Simulation summary

With r²SCAN+rVV10, we obtain for a neutral Na vacancy in Na2Cu2TeO6 (C2/m) (33-site supercell) a calculated maximum bandgap in the neighbourhood of the Fermi energy of 0.883 eV and a calculated ε(lowest unoccupied) − ε(highest occupied) of 0.000 eV. Calculations on a Mo6C5(110) slab (C2/m) (thickness t = 4.4 Å) with r2SCAN meta-GGA (remark: doubtful: it includes the strain energy of another functional's geometry) yield an E_surf of 2.25 J m-2. With GW (G₀W₀@PBE), we obtain for InAl3As2Sb2 (Pmm2) a calculated band gap of 0.95 eV. With r2SCAN meta-GGA, we obtain for BaMn2P2 (I4/mmm) a DOS within ~0.4 eV of E_F of 0.549 states/eV per atom, a degree of spin polarisation around E_F of -25.10 % and a maximum spin magnetic moment on a single atom of 1.784 μ_B. Experimentally, BaMn2P2 (ThCr2Si2-type tetragonal, I4/mmm) has an ordered moment of 4.2 μB (powder, for Mn, neutron diffraction). With MACE-MPA-0+D3(BJ) (machine-learned potential), we obtain for InGa5Te5Se (Cm) a cell volume per atom of 29.4 Å^3/atom. Calculations on an In2PSb(11-20) slab (R-3m) (thickness t = 4.0 Å) with DFT (PBE) yield an E_surf of 0.35 J m-2. With revPBE, we obtain for a (001) film of RuPt4 (film thickness ~14 Å, {110}-oriented with respect to the parent cubic axes, Au in place of the outermost Pt) a calculated band gap of 0.00 eV. Calculations on a CoAuSi2(100) slab (Pmn2_1) (thickness t = 10.5 Å) with BLYP yield a DOS within ~0.2 eV of E_F of 0.519 states/eV per atom. Calculations on the (10-10) surface of hexagonal diamond Si (P63/mmc) (9.9 Å film, hydrogen-capped) with WC yield a calculated band gap of 0.74 eV. Experiment gives bulk Si (4-layer polytype, P63/mmc) a band gap of 1.2 eV (optical transmission). Calculations on the (010) surface of MnP-type PtGe (Pnma) (3.7 Å film) with DFT-LDA yield a workfunction of 5.24 eV. With SCAN, we obtain for Hf at the La position in LaYAl2O6 (R32) (substituted fraction x = 1/4) (remark: doubtful) a total magnetic moment per cell of 1 μ_B and a maximum spin magnetic moment on a single atom of 0.442 μ_B. Calculations on a sheet of 1T-HfS2 (5-layer slab) with vdW-DF2 yield a cleaving energy of 0.29 J m-2. Calculations on Sb4SnGe7 (P2) with DFT (PBEsol) (remark: doubtful: the cell and its end members may not have kept one structure) yield an excess enthalpy over a mechanical mixture of P2 SbSn2 and P2 SbGe2 of 3.593 meV atom⁻¹. With PW91, we obtain for the (0001) surface of rhombohedral Sb (R-3m) (14.7 Å film) a DOS within ~0.2 eV of E_F of 0.108 states/eV per atom. Calculations on Se (Cmmm) with DFT (PBE) yield a DOS within ~0.4 eV of E_F of 0.549 states/eV per atom. Calculations on a neutral Al vacancy in AlBN2 (R3m) (28-atom cell) with HSE06@PBE yield a calculated maximum bandgap in the neighbourhood of the Fermi energy of 2.253 eV, a calculated ε(lowest unoccupied) − ε(highest occupied) of 2.035 eV, a total magnetic moment per cell of 3 μ_B and a maximum spin magnetic moment on a single atom of 0.304 μ_B. Calculations on Sn2SeS3 (P-3m1) with PET-OMat-S+D3(BJ) (machine-learned potential) yield a cell volume per atom of 23.6 Å^3/atom. Calculations on the (110) surface of MnAl (P4/mmm) (3.9 Å film) with DFT (PBEsol) yield an E_surf of 2.16 J m-2. With GFN1-xTB (tight binding), we obtain for Nb2W2S3Se5 (P3m1) a DOS within ~0.4 eV of E_F of 0.539 states/eV per atom. With DFT (PBEsol), we obtain for the (11-20) surface of Ga2PAs (P3m1) (5.9 Å film) an electron affinity χ of 4.61 eV. With DFT (PBE), we obtain for Al2Cu (C2/m) a cell volume per atom of 14.7 Å^3/atom. Measurements on Al2Cu (I4/mcm) find a volume of 14.96 Å³/atom (diffraction). Calculations on NbTiO4 (P4/mmm) with MACE-MPA-0 (machine-learned potential) yield a cell volume per atom of 10.2 Å^3/atom. With SevenNet-0 (machine-learned potential), we obtain for Sb at the Mg position in SrMg2As2 (P-3m1) (-3% biaxial strain in the (0001) plane (indexed on the ordered cell), 1 in 12) a substitution energy of 1.77 eV. Calculations on a sheet of TaSn2S5Se with DFT (PBE) yield a DOS within ~0.4 eV of E_F of 0.197 states/eV per atom. Calculations on CsAgF3 perovskite (I4/mcm) with optB86b-vdW yield a DOS within ~0.4 eV of E_F of 0.250 states/eV per atom. Calculations on Ni2GeSi (Pmc2_1) with MACE-MPA-0 (machine-learned potential) yield a cell volume per atom of 12.9 Å^3/atom. With RPBE+D3, we obtain for SnO2 (P3_221) a calculated smallest direct gap of 2.078 eV. Experimentally, SnO2 (rutile, P42/mnm) has a band gap of 3.7 eV. With DFT-LDA, we obtain for a (110) film of CoSi2 (approx. thickness 8 Å, W instead of the outermost Si) (remark: doubtful) a workfunction of 5.35 eV. With PBE+D3(BJ), we obtain for CuSnO2 (P4mm) an E_f of -0.78 eV atom⁻¹. Calculations on a neutral Pt vacancy in NiAs-type PtSn (P63/mmc) (32-atom cell, Sn-rich) with PET-OMAD-S (machine-learned potential) yield an E_form of 0.24 eV. With DFT (PBEsol), we obtain for a GaAlAs2(11-20) slab (P3m1) (thickness t = 10.0 Å) an E_surf of 0.67 J m-2. Calculations on TaVN2 (P321) with DFT (PBEsol) yield a theoretical density of 10.52 g/cm3, an average nearest-neighbor distance of 2.001 Å, a unit cell dimension a of 5.051 Å, a unit cell dimension c of 5.571 Å and a mean V–neighbor distance (3 nearest neighbors) of 2.030 Å.